DFT results

1. Pb4S3Te in Cmmm, orthorhombic: r²SCAN E_form -0.61 eV per atom
2. K2TeBr3Cl3 in Cm: PBEsol E_form -1.24 eV per atom
3. Ba2GeSe4 in P21/m, monoclinic: rSCAN (remark: doubtful: it includes the strain energy of another functional's geometry) E_form -1.58 eV per atom
4. MgRaPH in P3m1, trigonal: PET-MAD-S 1.6 (machine-learned potential) E_form -0.82 eV per atom
5. PdRuHf2 in Fm-3m, cubic: PBEsol E_form -0.67 eV per atom
6. Ag2H6N2IBr in Pm, monoclinic: PET-MAD-S 1.6 (machine-learned potential) E_form -0.41 eV per atom
7. AuNb2C in R-3m, rhombohedral: PBEsol E_form -0.48 eV per atom
8. KBiNb2O6 in P4mm: r²SCAN E_form -2.28 eV per atom
9. InCu3 in Pm-3m, cubic: PBEsol E_form 0.03 eV per atom
10. Ge4S2SeTe in R3m: PBEsol (remark: doubtful: the cell's symmetry or starting geometry may have kept it from a lower structure) E_form -0.21 eV per atom
11. Ag2ScMg in Fm-3m, cubic: SevenNet-l3i5 (machine-learned potential) E_form -0.29 eV per atom
12. SnHgS in Pmn21, orthorhombic: LDA (remark: doubtful: it relaxed to a cell whose proportions differ from the given one's by over 8%) E_form -0.29 eV per atom
13. TiZr2S3Se3 in P3m1, trigonal: LDA (remark: doubtful: it includes the strain energy of another functional's geometry) E_form -1.40 eV per atom
14. Mg3NCl2I in Pm: r²SCAN E_form -1.42 eV per atom
15. Sn4S3Se in Pmmm, orthorhombic: r2SCAN+SOC E_form -0.39 eV per atom
16. AuLaSrS3 in Cmcm, orthorhombic: vdW-DF (remark: doubtful: it includes the strain energy of another functional's geometry) E_form -1.80 eV per atom
17. Ga2InBP4 in Pm, monoclinic: HSE06 E_form -0.22 eV per atom
18. W2TaC2 in Immm, orthorhombic: PBEsol E_form -0.24 eV per atom
19. ZnSn2HgTe4 in C2/m, monoclinic: rev-vdW-DF2 (remark: doubtful: it includes the strain energy of another functional's geometry) E_form -0.20 eV per atom
20. Ag3Ru3MoW in Amm2, orthorhombic: TM E_form 0.42 eV per atom
21. CrWSi2C4 in P3m1, trigonal: PBEsol E_form 0.21 eV per atom
22. Al2Cu2TeSeS2 in P1, triclinic: SOGGA E_form -0.56 eV per atom
23. Cu5Ag in Cmmm, orthorhombic: HSE06 E_form 0.05 eV per atom
24. Cu2ZnSnS4 in I-42m: r2SCAN+D3(BJ) (remark: doubtful: it includes the strain energy of another functional's geometry) E_form -0.63 eV per atom; vs lab value: Cu2ZnSnS4 (I-4): formation enthalpy -468 kJ/mol, or -0.606 eV per atom (at 298 K, by reaction calorimetry from simple sulphides)
25. SnZrSe2Te2 in P3m1, trigonal: vdW-DF2 E_form -0.61 eV per atom
26. Rh2Co3Ni in C2/m: r²SCAN E_form 0.01 eV per atom
27. In3GaTe2SeS in Cm: r2SCAN+rVV10 (remark: doubtful: it includes the strain energy of another functional's geometry) E_form -0.53 eV per atom
28. Nb2Ta2Hf4SiGe3 in C2, monoclinic: OFR2 (remark: doubtful: it includes the strain energy of another functional's geometry) E_form -0.64 eV per atom
29. SnAl7Ba2 in P-4m2, tetragonal: r2SCAN+SOC E_form -0.29 eV per atom
30. TaTiHfN3 in I4mm, tetragonal: PBEsol E_form -1.62 eV per atom
31. Al2Na2Po3Te in Fmm2, orthorhombic: r²SCAN E_form -0.66 eV per atom
32. BiSrRb in P4/nmm, tetragonal: HSE06 E_form -0.79 eV per atom